Calculations on SnS2 (space group R-3m) (+1.5% biaxial strain in the (10-10) plane) with PET-MAD-S 1.6+D3(BJ) (machine-learned potential) yield a volume of 23.5 Å³ per atom. With HSE06+D3, we obtain for monoclinic HfZrTiSe6 (space group Cm, #8) (+1% [100] uniaxial strain) a volume of 24.7 Å³ per atom. Calculations on RuPt5 (space group C2/m) (at 16 GPa) with MACE-MPA-0 (machine-learned potential) yield a volume of 14.5 Å³ per atom. With r2SCAN meta-GGA, we obtain for monoclinic Y2WMoSi2C (space group Cm, #8) (-2% [001] uniaxial strain) a volume of 17.4 Å³ per atom. Calculations on tetragonal Mg3Cd2ZnTe6 (space group P-4m2, #115) with r2SCAN meta-GGA yield a volume of 33.3 Å³ per atom. Calculations on NbMn2Ga (space group Fm-3m) (no spin) with HSE06 hybrid DFT yield a volume of 12.9 Å³ per atom. Calculations on Ti2Nb2WRu3 (space group P4mm) (P4mm order with 33% unlike pairs) with DFT (PBEsol) yield a volume of 15.1 Å³ per atom. Calculations on rhombohedral ordered Sn0.2Ge0.8 (space group R-3m, #166) with r2SCAN meta-GGA yield a volume of 25.2 Å³ per atom. Calculations on Mg2Zn5O7 (space group Imm2) (Imm2 order with 48% unlike pairs) with r2SCAN meta-GGA yield a volume of 11.8 Å³ per atom. With r2SCAN+rVV10, we obtain for trigonal SiC (space group P3m1, #156) a volume of 10.6 Å³ per atom. In experiments on SiC (R3m), the volume is 10.35 Å³/atom (diffraction). Calculations on trigonal ordered In0.125Ga0.375Al0.5N (space group P3m1, #156) (external pressure of 6 GPa) with DFT (PBEsol) yield a volume of 11.1 Å³ per atom. With r2SCAN meta-GGA, we obtain for tetragonal Hf8Pt (space group I4/mmm, #139) a volume of 20.9 Å³ per atom.